crystal & space group & case & lab value & functional & remark & result \\
\hline
N2 Nb1 Zr1 & P4/mmm, no. 123 & - & - & RPBE & - & atomic volume 11.7 A^3/atom \\
Al4SnO8 & C2/m & - & - & r2SCAN meta-GGA & - & directionally averaged hole effective mass (harmonic mean) 4.243 m0 \\
Co2 In1 Sb1 & C2/m, no. 12 & -1.5% biaxial strain in the (100) plane & - & vdW-DF-C09 & - & average DOS within approximately ±0.2 eV of the Fermi level 0.802 states/eV per atom \\
B4 N3 Sb1 & P-43m, no. 215 & - & - & DFT (PBEsol) & - & average DOS within approximately ±0.2 eV of the Fermi level 0.082 states/eV per atom \\
tetragonal SiS2 & I-42d & +1.5% biaxial strain in the (001) plane & - & DFT-LDA & - & strain energy per atom 0.455 meV/atom; average in-plane stress (σ$_{xx}$ + σ$_{yy}$)/2 (tensile > 0) 0.290 GPa \\
Cr1 Rh3 & Pm-3m, no. 221 & - & - & r2SCAN meta-GGA & doubtful; without LO-TO splitting & highest phonon wavenumber at q = 0 (without LO–TO splitting) 229 1/cm \\
Mn1 Ni2 Zn1 & Pmmm, no. 47 & - & - & optB88-vdW & doubtful: it relaxed to a cell whose proportions differ from the given one's by over 8% & average DOS within approximately ±0.2 eV of the Fermi level 0.512 states/eV per atom; average Fermi velocity 4.028 10⁵ m/s; spin polarization around the Fermi energy -16.92 %; maximum atom-resolved spin moment 3.320 Bohr magnetons \\
K2TaBiO6 & P4/mmm & - & - & DFT (PBE) & - & crystal density 6.588 g/cm3; avg. NN distance r$_{NN}$ 2.205 Å; a-axis length 4.136 Å; cell parameter along the c axis 8.310 Å; mean bond length between the Bi site and its 6 nearest neighbours 2.108 Å \\
Ag1 As2 Ga1 Zn1 & P2/m, no. 10 & - & - & DFT (PBEsol) & - & average DOS within approximately ±0.2 eV of the Fermi level 0.340 states/eV per atom \\
Mg1 O4 Zn3 & P3m1, no. 156 & -1.6% biaxial strain in the (0001) plane & - & WC & - & m$_{e}$* 0.20 m0 \\
In6AlGaP8 & Amm2 & - & - & r2SCAN meta-GGA & - & atomic volume 20.2 A^3/atom \\
Cr4 Mg1 S8 & R3m, no. 160 & - & - & DFT-LDA & doubtful: it includes the strain energy of another functional's geometry & E$_{form}$ -0.75 eV atom⁻¹ \\
Ca1 Cd1 In10 & P6/mmm, no. 191 & - & - & DFT (PBEsol) & - & average DOS within approximately ±0.4 eV of the Fermi level 0.509 states/eV per atom \\
Al2 Ni1 & P-3m1, no. 164 & - & - & SevenNet-0 (machine-learned potential) & - & atomic volume 13.8 A^3/atom \\
CuAu-I-type Ga$_{2}$AsSb & - & - & GaAs0.5Sb0.5 (alloy, F-43m): band gap 0.81 eV & HSE06 hybrid DFT & - & theoretical bandgap energy 0.66 eV \\
iron(II) chromite & Fd-3m, no. 227 & - & FeCr2O4 (Fddd): band gap 2.5 eV (single crystal, 10 K, optical conductivity onset from reflectivity) & HSE06 hybrid DFT & - & theoretical bandgap energy 0.00 eV \\
lithium metatantalate & Cmcm, no. 63 & - & LiTaO3 (R3c): volume 10.57 Å³/atom (293 K, diffraction) & DFT (PBE) & - & atomic volume 14.6 A^3/atom \\
B1 beryllium telluride & - & - & - & PET-OMAD-S (machine-learned potential) & - & G$_{H}$ 34.46 GPa; polycrystalline Young's modulus (Hill) 87.09 GPa; energy difference ΔE with respect to the wurtzite phase 423.3 meV/atom \\
O6 Si2 Ti1 & C2, no. 5 & - & - & r2SCAN+D3(BJ) & - & atomic volume 13.9 A^3/atom \\
Fe2 La1 O6 Sr1 & P4/mmm, no. 123 & spins ferromagnetic & - & DFT-LDA & - & average DOS within approximately ±0.2 eV of the Fermi level 0.318 states/eV per atom; spin polarization around the Fermi energy -50.26 %; maximum atom-resolved spin moment 2.493 Bohr magnetons \\
B1 In3 N4 & Cmc2$_{1}$, no. 36 & - & - & DFT (PBE) & - & compression modulus 145 GPa \\
Ba2 Nb1 O6 Ti1 & P4/mmm, no. 123 & +2% uniaxial strain along [100] & - & DFT (PBEsol) & doubtful: it includes the strain energy of another functional's geometry & strain energy per atom 10.24 meV/atom \\
B2AlP2As & P3m1 & +2.4% uniaxial strain along [0001] & - & PET-MAD-S 1.6 (machine-learned potential) & without LO-TO splitting & highest phonon wavenumber at q = 0 (without LO–TO splitting) 715 1/cm \\
Y3AlN4 & R-3m & - & - & DFT (PBEsol) & - & C$_{33}$ 363.6 GPa; C$_{44}$ 112.5 GPa; Hill-averaged Poisson ratio 0.267; v$_{L}$ (polycrystal) 7.460 km/s; transverse sound velocity v$_{t}$ of the polycrystalline aggregate 4.205 km/s; Debye temperature Θ$_{D}$ from the average sound velocity 595.2 K \\